With LDA, we obtain for rhombohedral CdZrO3 (space group R-3) an electron effective mass of 0.53 m0.
Calculations on hexagonal PtCu3 (space group P-6m2) with RPBE yield a formation enthalpy of -0.1 eV atom⁻¹. In experiments on PtCu3 (Pm-3m), the formation enthalpy is -43.19 kJ/mol (powder, direct synthesis calorimetry).
With GGA-PBE, we obtain for trigonal Cs2RbCl3 (space group P-3m1) an average volume per atom of 36 Å3/atom.
With GGA-PBEsol, we obtain for Ni3CdN (space group Pm-3m) (+2% biaxial strain in the (001) plane) a crystal density of 8.969 g/cm3, a mean NN distance of 2.059 Å, a shortest bond length from N to its first coordination sphere of 1.867 Å, a longest N bond length in the first coordination shell of 1.936 Å and a strain perpendicular to the (001) plane of -1.669 %.